Calculated properties

scheelite-type AgTcO4 (space group I41/a) by r²SCAN+rVV10 => net magnetic moment μ 0.00 μB/atom
N40PdSi29 (space group P1), (001) facet by DFT (r2SCAN) (remark: may be polar) => surface energy γ 2.28 J/m^2
As2Co2La (space group I4/mmm), double counting: fixed, kelvin: 600 by r²SCAN+DMFT at 600 K with a fixed double counting => relative DMFT spectral weight of the magnetic ions at the poorer gap edge (taken as 0 for no gap or a gap set by a wide band) 0.00 %
Nd4O9Sr3 (space group Cc) by hybrid DFT (HSE06) (remark: 4f levels left out) => theoretical min. direct gap 5.40 eV
CuS2Sm (space group P3m1) by hybrid DFT (HSE06) (remark: 4f levels left out) => theoretical E_gap 2.33 eV
maricite-type sodium cobalt phosphate by r²SCAN+rVV10 => shear modulus 47 GPa, E-modulus 124 GPa
Gd5O12Y3 (space group I212121) by hybrid DFT (HSE06) => theoretical E_gap 5.33 eV
GaO6Y3 (space group Cmc21) by r²SCAN+rVV10 => formation energy -3.51 eV per atom
trirutile zinc antimonate by r²SCAN+rVV10 => elongation of the Wulff polyhedron 1.243, flatness of the Wulff construction 1, relative area of the most exposed facet family in the Wulff construction 29 %, mean surface energy of the equilibrium morphology 1.65 J/m^2, formation energy of a 5 nm nanoparticle -1.527 eV per atom, sphericity Ψ of the equilibrium particle shape 0.95
Ga2Li3 (space group R-3m), (0001) facet by DFT (r2SCAN) => surface energy γ 0.66 J/m^2
CaO6SnTe (space group P312) by hybrid DFT (HSE06) => theoretical min. direct gap 4.84 eV
Ca3In2Ge3O12 (space group Ia-3d), (211) surface by DFT (r2SCAN) (remark: may be polar) => surface energy γ 1.79 J/m^2
TiO (space group Fm-3m), no spin by DFT (r2SCAN) => formation energy -2.49 eV per atom; vs experiment: TiO (cubic, Fm-3m): formation enthalpy = -519.7 kJ/mol (298 K)
Al2Ni3Ti (space group P-3m1) by r²SCAN+rVV10 => net magnetic moment μ 0.00 μB/atom
In12La2Pt7 (space group P-6) by r²SCAN+rVV10 => elongation of the Wulff polyhedron 1, flatness of the Wulff construction 1.122, relative area of the most exposed facet family in the Wulff construction 32 %, mean surface energy of the equilibrium morphology 1.13 J/m^2, formation energy of a 5 nm nanoparticle -0.520 eV per atom, sphericity Ψ of the equilibrium particle shape 0.97
BaLa2MgO5 (space group Immm) by DFT (r2SCAN) => formation energy -3.31 eV per atom
MnNa2O3 (space group C2/m) by r²SCAN+U => formation energy -1.94 eV per atom
PdSnY (space group Pnma) by r²SCAN+rVV10 => formation energy -1.01 eV per atom
Nb13Rh3 (space group Amm2) by DFT (r2SCAN) => formation energy -0.20 eV per atom
α-silicon nitride, boron in an interstitial position by DFT (r2SCAN) (remark: with the framework broken) => B binding energy (one added atom) -5.64 eV
GeIrMg2 (space group P63/mmc), (11-20) facet, slab: large by DFT (r2SCAN) => adsorption energy E_ads of H at the r2SCAN level -0.799 eV
AlMnPt (space group P63/mmc), neutral manganese monovacancy, manganese-rich environment by DFT (r2SCAN) => defect formation energy 1.48 eV
AsNb3 (space group Pm-3n) by DFT (r2SCAN) => theoretical E_gap 0.00 eV; vs experiment: AsNb3 (Ti3P type, P42/n): band gap = 0 eV (a metal, no gap)
Ag5InY12 (space group Immm) by DFT (r2SCAN) => average energy of a set of vacancies 1.35 eV
Ba2O3Zn (space group C2/c) by DFT (r2SCAN) => elongation of the Wulff polyhedron 1.21, flatness of the Wulff construction 1.007, relative area of the most exposed facet family in the Wulff construction 21 %, mean surface energy of the equilibrium morphology 0.71 J/m^2, formation energy of a 5 nm nanoparticle -2.356 eV per atom, sphericity Ψ of the equilibrium particle shape 0.92
B2F3Gd3O6 (space group C2/c) by an estimate of Ce³⁺'s light (r²SCAN+U ΔSCF and a learned potential's force constants) => estimated Ce³⁺ Stokes shift 0.47 eV, estimated bandwidth of each component of the Ce³⁺ emission doublet at 300 K 277 meV
Rb2Se3Zr (space group C2/c) by r²SCAN+rVV10 => shear modulus 8 GPa, E-modulus 22 GPa
AgBaFSe (space group P4/nmm) by hybrid DFT (HSE06) => theoretical min. direct gap 2.33 eV
BGe2Ru3Zr3 (space group P-62m) by DFT (r2SCAN) => bulk modulus B_0 197 GPa
zinc-blende aluminum antimonide, (110) facet by HSE06, as a correction to r²SCAN+rVV10 => HSE06 ionization potential 5.21 eV, hybrid-functional (HSE06) electron affinity at the most stable facet 3.45 eV; vs experiment: ionisation energy = 5.22 eV ((110) face), electron affinity = 3.65 eV (single crystal, (110) face, photoelectric threshold minus gap)
Ag2GeS2Se (space group Cmc21) by DFT (PBEsol) => shear modulus 16 GPa, E-modulus 44 GPa
Cd4SSe2Te (space group I-42m), aluminum dopant on a cadmium site by a hydrogen-like model (on r²SCAN+rVV10's band mass) (remark: a hydrogen-like estimate) => E_C − E_D (HSE06) 0.02 eV, min(E_T − E_V, E_C − E_T) for the deepest defect level in HSE06 0.02 eV